DFT-r2SCAN gives the (11-20) surface of ZnMoF6 (space group R-3) (5.2 Å film) an IP of 6.43 eV.
MS-B86bl predicts that a neutral Ga-on-Ag antisite in BaMg2AgGa (space group I4mm) (25-atom cell, from the pure elements) (remark: doubtful: it includes the strain energy of another functional's geometry) has a ΔEf of -0.38 eV.
PET-MAD-S 1.6+D3(BJ) (machine-learned potential) gives Zn₂STe (space group I4̄2d) a bulk modulus B0 of 61 GPa.
DFT-PBEsol gives Cd₃HgZn₂Te₆ (space group P3m1) a cell parameter a of 4.487 Å and a cell parameter along the c axis of 22.08 Å.
DFT-r2SCAN gives Pd₄Au (space group Immm) a cell parameter a of 2.802 Å, a b-axis lattice constant of 3.926 Å and a cell parameter along the c axis of 14.03 Å.
DFT (LDA) predicts that an In-on-Au substitution (In_Au) in Y₂Rh₃Au (space group R3̄m) (1 out of 4) has a DOS within ~0.4 eV of EF of 0.786 states/eV per atom.
DFT-PBEsol gives a (100) surface slab of K₂MgGeSe₄ (~12 Å thick, indexed on the ordered crystal's axes, outermost Se replaced by Te) an EA of 4.06 eV.
DFT-HSE06 predicts that MoCu5 (space group R-3c) has a DOS within ~0.4 eV of EF of 0.519 states/eV per atom.
optPBE-vdW gives a Fe-on-Co substitution (Fe_Co) in MnCo₂Sn (space group Fm3̄m) (1 out of 16) a DOS within ~0.4 eV of EF of 0.494 states/eV per atom, a net μ_spin per cell of 39.19 μ_B and a maximum site-projected spin moment of 3.115 μ_B.
rev-vdW-DF2 gives LaPtGa2Al (space group Imm2) (remark: doubtful: it includes the strain energy of another functional's geometry) an E_form of -0.86 eV per atom.
DFT-r2SCAN predicts that a Bi-on-Zr substitution (Bi_Zr) in Hf₃ZrO₈ (space group I4̄2m) (1 out of 5) has a cell parameter a of 5.084 Å, a cell parameter along the c axis of 10.47 Å, a mean dopant-site bond length (CN = 4) of 2.180 Å and a lattice volume change on a per-atom basis of 1.169 %.
PET-OMat-S+D3(BJ) (machine-learned potential) gives TiSnPtS₄Se₂ (space group Cm) (remark: doubtful: it relaxed to a cell whose proportions differ from the given one's by over 8%) an E_form of -0.71 eV per atom.
DFT-PBEsol predicts that the CoPt₃Ni₂(010) surface (space group C2/m) (8.0 Å thick film) has an average nearest-neighbour interatomic distance of 2.491 Å, a film thickness measured between the outermost atomic centers of 6.540 Å and a separation of the closest pair of atoms of 2.411 Å.
DFT-r2SCAN predicts that the (10-11) surface of AlB2-type ZrB2 (space group P6/mmm) (10.8 Å film) has a work function of 4.10 eV. When ZrB2 (P6/mmm) is measured, the work function is 3.74 eV (298 K).
MS2 predicts that La₃Pt₂Ge₄ (space group C2/m) has a DOS within ~0.4 eV of EF of 0.523 states/eV per atom.
WC predicts that the HfZr₂C₃(101̄0) surface (space group P3̄m1) (5.7 Å thick film) (remark: doubtful: it includes the strain energy of another functional's geometry) has a surface formation energy of 3.96 J m-2.
DFT-r2SCAN gives the (100) surface of ZrTiGeSi3 (space group C2) (8.7 Å film) an average nearest-neighbour interatomic distance of 2.514 Å, a film thickness measured between the outermost atomic centers of 6.876 Å and a separation of the closest pair of atoms of 2.381 Å.
PET-OMat-S+D3(BJ) (machine-learned potential) predicts that a neutral P-on-As antisite defect (P_As) (site 3 of 4) in Ga₈P₃As₄Sb (space group Pm) (32-atom supercell, elemental reference states) has a ΔEf of -0.19 eV.
MS1 gives a neutral Sb vacancy defect (v_Sb) (site 3 of 4) in Zr₃Pd₄Sb₄ (space group P1) (33-atom supercell, elemental reference states) (remark: doubtful: it includes the strain energy of another functional's geometry) a ΔEf of 3.20 eV.
r2SCAN-L predicts that a Si-on-As substitution (Si_As) (site 2 of 4) in Ga₃Al₄N₃As₄ (space group Imm2) (doped with 12.5% silicon) has a DOS within ~0.4 eV of EF of 0.126 states/eV per atom.
r2SCAN+SOC gives a neutral Ta vacancy defect (v_Ta) (site 2 of 7) in Ta₁₃Nb₃ (space group Amm2) (supercell size: 32 atoms) (remark: doubtful) a DOS within ~0.4 eV of EF of 1.183 states/eV per atom.
TM gives CaZnO₂ (space group Pnma) (remark: doubtful) a mh* (harmonic average over directions) of 1.321 m_e.
rev-vdW-DF2 predicts that Al2SnSi3O11 (space group P1) has a CBM effective mass of 0.70 m_e.
DFT-PBEsol gives TiNbMo₂Al₁₂ (space group I4/mmm) a DOS within ~0.4 eV of EF of 0.385 states/eV per atom.
DFT-r2SCAN predicts that the HfFeP(100) surface (space group Pnma) (9.3 Å thick film) has a computed bandgap of 0.00 eV.
r2SCAN+D3(BJ) predicts that a Ti-on-Nb substitution (Ti_Nb) in NbVO₅ (space group C2/m) (1 out of 6) has a net μ_spin per cell of 1 μ_B and a maximum site-projected spin moment of 0.715 μ_B.
HISS+SOC predicts that the Cd₃STe₂(010) surface (space group Imm2) (13.3 Å thick film) has a computed bandgap of 2.06 eV.
DFT-r2SCAN predicts that In₂Ga₂AsSb₃ (space group Pm) has a cell parameter a of 7.254 Å, a b-axis lattice constant of 4.378 Å and a cell parameter along the c axis of 7.627 Å.
DFT (LDA) predicts that the CdHg₄S₂Se₃(100) surface (space group Imm2) (4.3 Å thick film) has an IP of 5.62 eV.
DFT-r2SCAN gives LiFeW₂O₈ (space group C2/c) (remark: not the ground state) a cell parameter a of 9.287 Å, a b-axis lattice constant of 11.46 Å and a cell parameter along the c axis of 4.891 Å. Measurements on it find a = 9.269, b = 11.396, c = 4.894 Å (monoclinic wolframite-type double tungstate, 30 K, neutron powder diffraction, on the paper's own axes).
vdW-DF3-opt1 gives a Ti-on-In substitution (Ti_In) in L12 Pt₃In (space group Pm3̄m) (1 out of 8) a DOS within ~0.4 eV of EF of 0.654 states/eV per atom.
DFT-r2SCAN gives Cu2GeSe2Te (space group Imm2) an atomic volume of 23.2 Å³/atom.